Simulation summary

Compound  Space group  Case  lab value  Method  Remark  Result
trigonal Al3AuPt2Zr3  P31m  neutral Au antisite on the Zr site, 54-atom supercell  -  BLYP  -  near-Fermi-level density of states (DOS, window half-width ≈ 0.4 eV) 0.556 states/eV per atom
monoclinic WCa2O5  C2  Cd incorporated on the Ca sublattice, 1 out of 8  -  PBEsol  -  substitution energy 4.57 eV
orthorhombic InMg2SbN4  Pmn21  Ga incorporated on the Mg sublattice, 1 out of 16  -  HSE06  -  calculated maximum bandgap in the neighbourhood of the Fermi energy 2.101 eV; calculated energy gap between occupied and unoccupied states 0.000 eV
monoclinic V2Ti2Si3  C2/m  -  -  PBEsol  -  E_f -0.50 eV per atom
Ba5Nb4O15  P-3m1  Ru substituting for Nb (6-fold site), 1 in 4  -  HSE06  -  calculated energy gap between occupied and unoccupied states 2.399 eV; total magnetization of the cell 3 μ_B; largest on-site spin moment 2.079 μ_B
hexagonal Pt2Co  P-62m  Cu incorporated on the Pt sublattice (12-fold site), 1 out of 18  -  HSEsol  -  near-Fermi-level density of states (DOS, window half-width ≈ 0.4 eV) 0.331 states/eV per atom; spin polarization P close to the Fermi level -23.75 %; total magnetization of the cell 25.35 μ_B; largest on-site spin moment 2.460 μ_B
cubic Al2V3C  P4132  -  -  LDA  -  near-Fermi-level density of states (DOS, window half-width ≈ 0.4 eV) 0.554 states/eV per atom
cubic MoK3Se4  I-43m  -  -  PBEsol  -  near-Fermi-level density of states (DOS, window half-width ≈ 0.4 eV) 0.432 states/eV per atom; spin polarization P close to the Fermi level 35.81 %; largest on-site spin moment 0.626 μ_B
tetragonal CuAuTiHf  P4mm  (110) surface plane, 9.3-Å-thick slab  -  r2SCAN  -  E_surf 1.78 J/m²
Cs2SnCl3Br  I4mm  Sb substituting for Sn, 1 in 5  -  HSE06  -  total magnetization of the cell 1 μ_B; largest on-site spin moment 0.533 μ_B
Sr2ZnPAs  Cmc21  (110) surface, 16.3 Å film  -  MVS  -  calculated band-gap energy 1.50 eV
monoclinic lanthanum diselenide (LaSe2)  C2/m  neutral vacancy on the La sublattice, supercell of 24 atoms, under selenium-rich conditions  -  PBEsol  -  formation enthalpy 2.57 eV
hexagonal NiRhP  P-62m  (10-10) surface plane, 15.3-Å-thick slab  -  HSE06  -  near-Fermi-level density of states (DOS, window half-width ≈ 0.2 eV) 0.280 states/eV per atom
Sr2AgZn  Amm2  (010) surface, 4.5 Å film  -  PBEsol  -  near-Fermi-level density of states (DOS, window half-width ≈ 0.2 eV) 0.713 states/eV per atom
SnAg4Pd  -  (100)-cut slab, roughly 9 angstroms thick, using the ordered phase's crystallographic axes, outermost silver atoms replaced by gold  -  HSE06  doubtful  near-Fermi-level density of states (DOS, window half-width ≈ 0.2 eV) 0.199 states/eV per atom
gallium (Ga)  -  (010)-cut slab, t ≈ 12 Å, outermost Ga atoms replaced with In  -  vdW-DF-cx  -  workfunction 3.78 eV
NbPtSi  Pnma  (001) surface, 11.0 Å film  -  HSE12  doubtful: it includes the strain energy of another functional's geometry  E_surf 2.52 J/m²
ScAlO3 perovskite  Pnma  Li substituting for Al, 1 in 8  -  PBEsol+SOC  doubtful: the moment doesn't fit the electron count, so bands are partly filled on this k-mesh  total magnetization of the cell 1.319 μ_B; largest on-site spin moment 0.163 μ_B; maximum on-site orbital magnetic moment (absolute value) 0.003 μ_B
TaN  I41md  -  TaN (ε, hexagonal, P-62m): band gap 0 eV (a metal, no gap)  HSE06  doubtful: the k-points may have missed a band edge, or a crossing of bands  calculated maximum bandgap in the neighbourhood of the Fermi energy 1.049 eV; calculated energy gap between occupied and unoccupied states 1.049 eV
hexagonal Al3Ga2Ba3  P63/mmc  Cu incorporated on the Ga sublattice, 1 out of 8  -  TM  -  near-Fermi-level density of states (DOS, window half-width ≈ 0.4 eV) 0.481 states/eV per atom
rhombohedral Bi2YLa  R-3m  -  -  PBEsol  -  calculated band-gap energy 0.00 eV
trigonal CuYS2  P3m1  -  -  HSE06  -  calculated band-gap energy 2.49 eV
FeB  Cmcm  -  FeB (Pnma): ordered moment 1.1 μB (for Fe, 4 K, magnetisation)  PBEsol  -  near-Fermi-level density of states (DOS, window half-width ≈ 0.4 eV) 0.795 states/eV per atom; spin polarization P close to the Fermi level -50.51 %; largest on-site spin moment 1.235 μ_B
orthorhombic CoMgAs  Pnma  (110) surface plane, 5.0-Å-thick slab  -  PBEsol+SOC  -  magnetic moment 0.39 Bohr magnetons per atom
hexagonal CuSc6Te2  P-62m  -  -  r2SCAN  -  single-crystal elastic constant C33 116.9 GPa; single-crystal elastic constant C44 59.31 GPa; Poisson's ratio (Hill) 0.241; polycrystalline longitudinal elastic wave velocity vl 5.309 km s⁻¹; S-wave velocity of the polycrystalline material 3.100 km s⁻¹; elastic Debye temperature θD 365.7 K
monoclinic Zr4Pb3SrSe12  Pm  -  -  r2SCAN  -  mean Sr–neighbor distance (8 nearest neighbors) 3.256 angstrom; mean Pb–neighbor distance (8 nearest neighbors) 3.344 angstrom
V3Mo  Cmcm  (001) surface, 8.6 Å film  -  r2SCAN+D3(BJ)  -  E_surf 3.25 J/m²
monoclinic Ni3Pt2Fe2  C2/m  -  -  MACE-MPA-0 (machine-learned potential)  -  mean atomic volume 12.8 Å³/atom
tetragonal AlPd2Y3  P4/mmm  (101) surface plane, 9.9-Å-thick slab  -  WC  -  workfunction 2.89 eV
A15 IrTi3  -  -  -  vdW-DF3-opt2  -  near-Fermi-level density of states (DOS, window half-width ≈ 0.4 eV) 1.353 states/eV per atom
tetragonal La4SrSe5  I4/mmm  (110) surface plane, 12.1-Å-thick slab  -  BEEF-vdW  -  workfunction 2.65 eV
CdPbO3  R-3  -  -  MACE-MPA-0 (machine-learned potential)  -  mean atomic volume 14.5 Å³/atom